DFT results

Compound	Space group	System	Functional	Remark	Result	lab value
TaTi4C5	I4/mmm	-	DFT (PBE)	-	lattice constant a 3.094 Å; lattice constant c 21.79 Å; density 6.887 g/cm³; mean distance to the nearest neighbour 2.151 Å; shortest distance from Ti to its first shell of neighbours 2.122 Å; longest distance from Ti to its first shell of neighbours 2.243 Å	-
anatase (titanium dioxide)	-	relaxed from anatase	DFT (PBEsol)	without LO-TO splitting	top optical phonon 621 cm⁻¹	highest zone-centre phonon = 639 cm⁻¹ (anatase, powder, Raman)
Ge₂HfSiN₄O₂	P1, No. 1	-	RPBE	-	mean electron mass 0.45 electron masses	-
AlWZrC	P6̄m2, No. 187	-	r2SCAN meta-GGA	-	volume 15.0 Å³ per atom	-
ordered Sn₀.₅Ge₀.₅O₂	Cmmm, No. 65	biaxially strained by +1% in the (001) plane	DFT (PBEsol)	-	volume 10.9 Å³ per atom	-
BaSrTi2O6	Amm2	-0.5% uniaxial strain along [100]	DFT (PBEsol)	-	lattice constant a 7.805 Å; lattice constant b 5.597 Å; lattice constant c 5.613 Å; density 5.644 g/cm³; mean distance to the nearest neighbour 2.059 Å; shortest distance from Ba to its first shell of neighbours 2.744 Å	-
BaPbSn2F8	-	sheet, +1.5% biaxial strain in its plane	PBE+D3(BJ)	-	electron affinity 1.65 eV	-
SnAgSc₂	F4̄3m, No. 216	-	DFT-LDA	-	energy of formation -0.15 eV per atom	-
AlGa₃In₂N₆	P3m1, No. 156	biaxially strained by -1.6% in the (112̄0) plane	DFT (PBE)	-	volume 12.7 Å³ per atom	-
PtHfSe₄	C2/m, No. 12	-	r²SCAN+D3(BJ)	-	lattice constant a 13.49 Å; lattice constant b 3.720 Å; lattice constant c 6.202 Å; density 8.061 g/cm³; mean distance to the nearest neighbour 2.564 Å; β of the conventional cell 114.1 °	-
ordered Sn₀.₅Si₁.₅GeC	Pm, No. 6	biaxially strained by -0.8% in the (010) plane	r2SCAN meta-GGA	-	density of states within about 0.2 eV of the Fermi level 0.031 states/eV per atom; energy relative to the unstrained cell 1.981 meV/atom; mean in-plane stress, positive in tension -2.350 GPa	-
Ni₆PtPd	P4/mmm, No. 123	-	optB88-vdW	-	net moment 0.59 μB per atom	-
Bi3ScO6	P3m1	-	DFT (PBE)	doubtful: it includes the strain energy of another functional's geometry	energy of formation -1.45 eV per atom	-
CuInSn2O6	Pmm2	+2.4% uniaxial strain along [001], other dimensions held	DFT (PBEsol)	-	density of states within about 0.2 eV of the Fermi level 0.234 states/eV per atom; spin polarisation near the Fermi level -75.74 %; largest spin moment on one atom 0.195 μB; energy relative to the unstrained cell 2.510 meV/atom; uniaxial stress, positive in tension 2.397 GPa	-
sodium tetrachlorobismuthate	-	free-standing 2D crystal, isotropic in-plane strain of +2%	DFT (PBEsol)	-	electron affinity 4.78 eV	-
tin monoxide	Fm3̄m, No. 225	-	r²SCAN+rVV10	-	energy relative to the Cmce (form 1) structure 438.5 meV/atom	-